Crystal & Symmetry & System & Theory & Remark & Result & measured \\
\hline
AlAuSr$_{2}$ & #160 & (11-20) face, film 6.7 angstroms in thickness & PBEsol & - & DOS near E$_{F}$ (about ±0.2 eV) 0.867 states/eV per atom & - \\
ordered ZnS$_{0.8}$Te$_{0.2}$ & #82 & - & HSE06 & - & lattice parameter along the a axis 8.796 Å; unit-cell edge length c 5.569 Å; calculated density 4.492 g/cm^3; ⟨d$_{NN}$⟩ 2.380 Å; shortest interatomic distance d$_{min}$ 2.353 Å & - \\
ZnFe$_{8}$ & #139 & (100) face, film 8.4 angstroms in thickness & r2SCAN & - & ⟨d$_{NN}$⟩ 2.435 Å; slab thickness between the outermost nuclei 7.069 Å; shortest interatomic distance d$_{min}$ 2.382 Å & - \\
Sn$_{2}$TeS$_{6}$ & #162 & - & LDA & - & calculated minimum direct band gap 1.551 eV & - \\
SnSi$_{3}$C & #160 & (11-20) face, film 7.4 angstroms in thickness & r2SCAN & - & calculated E$_{gap}$ 0.0 eV & - \\
Cr$_{6}$Ti$_{7}$ & #166 & (10-11) face, film 12.3 angstroms in thickness & r2SCAN & - & ⟨d$_{NN}$⟩ 2.457 Å; slab thickness between the outermost nuclei 11.60 Å; shortest interatomic distance d$_{min}$ 1.941 Å & - \\
TiO2 & Pnma & (001) surface, 9.0 Å film & PBEsol & - & VBM depth below vacuum 6.7 eV & TiO2 (P42/mnm): ionisation energy 7.36 eV (single crystal, (001) face, photoelectron spectroscopy) \\
Ti5Ru3 & P4/mmm & (110) surface, 6.5 Å film & LDA & - & DOS near E$_{F}$ (about ±0.2 eV) 0.896 states/eV per atom & - \\
A15 SnNb$_{3}$ & - & Co$_{\mathrm{Sn}}$ center, 1/8 substitution & r2SCAN & - & ΔE$_{sub}$ 1.5 eV & - \\
AuGaSe2 & P42/m & - & EV93 & doubtful & hole effective mass m$_{h}$* harmonically averaged over directions 1.596 m0 & - \\
Zr2I4BrCl & Pm & - & r2SCAN+D3(BJ) & - & E$_{mix}$ (ref. ZrI$_{2}$Cl and ZrI$_{2}$Br, both Amm2) 0.197 meV per atom & - \\
ordered InP$_{0.375}$Sb$_{0.625}$ & #99 & - & PBEsol & - & DOS near E$_{F}$ (about ±0.4 eV) 0.427 states/eV per atom & - \\
Pt$_{5}$B$_{2}$ & #15 & (110) face, film 9.0 angstroms in thickness & LDA & - & electron work function 5.4 eV & - \\
HfCu$_{2}$BaSe$_{4}$ & #23 & - & r2SCAN+SOC & - & hole effective mass m$_{h}$* harmonically averaged over directions 0.596 m0 & - \\
Sc5ZrP6 & C2/m & neutral Zr-on-Sc antisite (site 2 of 3), 36-atom cell, from the pure elements & PBEsol & - & E$_{form}$ 0.1 eV & - \\
PtCo$_{2}$Fe$_{13}$ & #123 & - & HSE06 & doubtful: it includes the strain energy of another functional's geometry & E$_{form}$ -0.2 eV/atom & - \\
thortveitite-type In$_{2}$Si$_{2}$O$_{7}$ & - & Pd$_{\mathrm{In}}$ center, 1/6 substitution & vdW-DF2 & - & total spin moment m$_{s}$ of the cell 1 μB; largest atomic spin magnetic moment 0.600 μB & - \\
Bi$_{4}$BaO$_{6}$Cl$_{2}$ & #139 & - & vdW-DF2 & - & DOS near E$_{F}$ (about ±0.4 eV) 0.172 states/eV per atom & - \\
TiIr4Zn2Ga & P4/mmm & neutral Ti vacancy, 32-atom cell, from the pure elements & SG4 & doubtful: it includes the strain energy of another functional's geometry & E$_{form}$ 5.5 eV & - \\
PdRh$_{2}$ & #139 & Ni$_{\mathrm{Rh}}$ center, 1/18 substitution & PBEsol & - & ΔE$_{sub}$ 0.1 eV & - \\
Ga$_{3}$PdCa$_{3}$Ge$_{2}$ & #189 & - & r2SCAN & - & DOS near E$_{F}$ (about ±0.2 eV) 0.301 states/eV per atom & - \\
WSi & - & film, in (101) orientation,, ~11 Å thick, outermost Si replaced by Ge & HSE06 & - & electron work function 4.6 eV & - \\
In2CrTeO8 & Cmmm & (010) surface, 3.4 Å film & r2SCAN & - & VBM depth below vacuum 6.4 eV & - \\
tetragonal AlPt$_{3}$ & #127 & Ga$_{\mathrm{Pt}}$ center (site 2 of 3), 1/24 substitution & r2SCAN & - & ΔE$_{sub}$ -0.7 eV & - \\